Crystal, Symmetry, Case, Method, Remark, Result, measured
trigonal Lu2H2ClI3, P3m1, -, DFT-LDA, -, hole effective mass m_h* harmonically averaged over directions 1.082 mₑ, -
triclinic Na2AgTlBr3Cl3, P1, -, r2SCAN meta-GGA, doubtful: the cell may not be fully relaxed, shortest center-to-vertex distance in the Br coordination polyhedron 2.733 angstrom; maximum first-shell bond length around bromine 3.066 angstrom, -
tetragonal PtNi4Al5, P4/mmm, -, PET-OMat-S (machine-learned potential), -, isotropic shear modulus μ (Hill approximation) 61.62 GPa; Young's modulus (Voigt–Reuss–Hill average) 164.2 GPa; stiffness matrix element C11 198.1 GPa; stiffness matrix element C12 142.8 GPa; stiffness matrix element C13 146.5 GPa; stiffness matrix element C33 202.3 GPa, "PtNi4Al5 (alloy, Pm-3m): Young's modulus = 184 GPa (scanning acoustic microscopy and depth-sensing indentation)"
monoclinic Ba2P2O7, C2/m, -, AM05, -, ΔH_f -2.74 eV/atom, -
cubic VCr2, Fd-3m, -, r2SCAN meta-GGA, -, ρ_calc 6.952 g cm⁻³; nearest-neighbor distance averaged over all atoms 2.492 angstrom; unit cell dimension a 6.665 angstrom; V–neighbour distance averaged over the 16 closest atoms 2.794 angstrom, -
cubic CdThF6, Fm-3m, lattice fixed to that of CaThF6, HSE06 hybrid DFT, -, lowest optical phonon frequency at Γ (imaginary shown as negative) 51.54 cm^-1, -
orthorhombic TiMoAuAl, Pmmm, -, DFT (PBEsol), without LO-TO splitting, highest-frequency Γ mode without LO–TO splitting 313 cm^-1, -
cubic AuSnBi, F-43m, -, MACE-MPA-0 (machine-learned potential), -, lowest optical phonon frequency at Γ (imaginary shown as negative) 74.77 cm^-1, -